Within LDA, ordered Sn0.5Ge0.5InP2 [Fmm2, no. 42] is found to have a density of states within about 0.2 eV of the Fermi energy of 0.121 states/eV per atom.
Mg6Rh2Pt [P-3m1] (+2% biaxial strain in the (0001) plane) was studied in r2SCAN, where its density of states within about 0.2 eV of the Fermi energy equals 0.275 states/eV per atom, its strain energy equals 7.947 meV/atom and its mean in-plane stress (negative in compression) equals 3.793 GPa.
Y2TiPd6 [P6/mmm, no. 191] (with the lattice vectors of Y2TiCu6) was studied in r2SCAN, where its density of states within about 0.2 eV of the Fermi energy equals 0.692 states/eV per atom, its DOS spin polarization near E_F equals 12.00 % and its largest local spin magnetic moment μ_spin equals 0.623 Bohr magnetons.
Ca5Au4Mg [P4/mmm, no. 123] (+2.4% strain applied along the [001] axis) was studied in PBEsol, where its density of states within about 0.2 eV of the Fermi energy equals 0.688 states/eV per atom, its strain energy equals 1.386 meV/atom and its uniaxial stress (+ tensile, − compressive) equals 0.705 GPa.
Within MS0, Mg2Lu3In [Cmmm, no. 65] is found to have a density of states within about 0.2 eV of the Fermi energy of 0.684 states/eV per atom.
Within r2SCAN, KZrCl3 [P63/mmc, no. 194] (with the lattice vectors of KTiCl3) (remark: doubtful) is found to have a density of states within about 0.2 eV of the Fermi energy of 0.430 states/eV per atom.
Within PBEsol, UAu2 [P6/mmm] (remark: not the ground state) is found to have a density of states within about 0.2 eV of the Fermi energy of 1.660 states/eV per atom, a Fermi-surface average of v_F of 1.843 10⁵ m/s, a DOS spin polarization near E_F of 72.41 % and a largest local spin magnetic moment μ_spin of 2.071 Bohr magnetons. When UAu2 (P6/mmm) is measured, the ordered moment is 1 μB (for U, 2 K, magnetometry and neutron diffraction).
CuZnAs [P63mc, no. 186] was studied in SCAN+rVV10, where its density of states within about 0.2 eV of the Fermi energy equals 0.067 states/eV per atom.
Within LDA, ZnScPdNi [F-43m, no. 216] is found to have a density of states within about 0.2 eV of the Fermi energy of 0.648 states/eV per atom and a Fermi-surface average of v_F of 5.109 10⁵ m/s.
Within N12, Y3GeN [Pm-3m, no. 221] is found to have a density of states within about 0.2 eV of the Fermi energy of 0.552 states/eV per atom.
Within r2SCAN, V2Mn [I4/mmm, no. 139] is found to have a density of states within about 0.2 eV of the Fermi energy of 0.464 states/eV per atom and a Fermi-surface average of v_F of 5.122 10⁵ m/s.
Cu4CdAl [C2/m] was studied in PBEsol, where its density of states within about 0.2 eV of the Fermi energy equals 0.264 states/eV per atom.
Within BEEF-vdW, Ba4PtAu [C2/m, no. 12] is found to have a density of states within about 0.2 eV of the Fermi energy of 0.762 states/eV per atom.
Within LDA, Ba2Cu2PBiO [Cm, no. 8] is found to have a density of states within about 0.2 eV of the Fermi energy of 0.624 states/eV per atom.
Within mBEEF, NbMo [Cmmm, no. 65] is found to have a density of states within about 0.2 eV of the Fermi energy of 0.585 states/eV per atom and a Fermi-surface average of v_F of 8.067 10⁵ m/s.
Within OFR2, Ge3Si4 [R-3m, no. 166] is found to have a density of states within about 0.2 eV of the Fermi energy of 0.365 states/eV per atom.